C12H8O2N4 (C2/m): calculated and measured properties

Volume: measured: 9.90 Å³/atom (173 K, diffraction) | calculated: r2SCAN+D3(BJ) 9.398 Å³/atom; SevenNet-l3i5+D3(BJ) (machine-learned potential) 9.818 Å³/atom; rVV10 9.438 Å³/atom; r2SCAN+rVV10 9.27 Å³/atom; HSE06+D3(BJ) 9.746 Å³/atom